CsInCl3 (R-3) by MS0 -> cell volume per atom 33.8 Å³/atom
monoclinic NiCu2Ag2 (Cm, #8) by DFT (LDA) (remark: doubtful: it includes the strain energy of another functional's geometry) -> ΔE_mix vs. I4/m NiCu4 and I4/m NiAg4 70.83 meV per atom
rhombohedral KNa2Au3SbP (R3m, #160) by PET-OMAD-S (machine-learned potential) (remark: without LO-TO splitting) -> highest optical phonon frequency at Γ 326 cm^-1
hexagonal LiZrNO (P-6m2, #187) by DFT-r2SCAN -> cell volume per atom 12.2 Å³/atom
tetragonal Ir2InGa (P4/mmm, #123) by MACE-MPA-0 (machine-learned potential) -> lowest q = 0 optical phonon frequency ν_opt (minus sign if imaginary) 57.26 cm^-1
rhombohedral K2LiP (R3m, #160) by PBEsol on HSE06 bands with spin–orbit coupling -> mean mobility of electrons over crystal directions at 300 K 168.9 cm²/Vs, electron mobility perpendicular to the c axis at 300 K 167.6 cm²/Vs, electron mobility parallel to c at 300 K 171.5 cm²/Vs
tetragonal ZrTiPt (P4/nmm, #129) by DFT-PBEsol -> cell volume per atom 17.5 Å³/atom
orthorhombic BaCaIrAgN (Imma, #74), -0.5% equibiaxial strain in (001) by DFT-r2SCAN -> cell volume per atom 22.3 Å³/atom
trigonal Ba3SrNb2O9 (P-3m1, #164), +3% [11-20] uniaxial strain by DFT-PBEsol -> energy relative to the unstrained structure 6.166 meV per atom, σ_uniaxial (tensile > 0) 4.209 GPa
orthorhombic tantalum(V) oxide (Ta2O5) (Cmmm, #65), at p = 3 GPa by optPBE-vdW -> calculated E_gap 2.23 eV; vs lab value: Ta2O5 (Amm2) at ambient pressure: band gap 4.0 eV (powder, diffuse reflectance)
Heusler TiRu2Sn (Fm-3m) by DFT-PBEsol (remark: without LO-TO splitting) -> highest optical phonon frequency at Γ 228 cm^-1
KAlSe2 (I-42d) by DFT-HSE06 -> calculated lowest direct band-gap energy E_dir 3.702 eV
HfPtRhIn (F-43m) by DFT-HSE06 -> cell volume per atom 17.2 Å³/atom
rhombohedral Ga5NP3As (R3m, #160) by MACE-MPA-0 (machine-learned potential) (remark: without LO-TO splitting) -> highest optical phonon frequency at Γ 533 cm^-1
trigonal RbRhTe2 (P-3m1, #164) by PET-MAD-S 1.6 (machine-learned potential) (remark: without LO-TO splitting) -> highest optical phonon frequency at Γ 195 cm^-1
rhombohedral Pb2MgSnTe4 (R3m, #160), +1% equibiaxial strain in (11-20) by mBJ -> calculated lowest direct band-gap energy E_dir 1.033 eV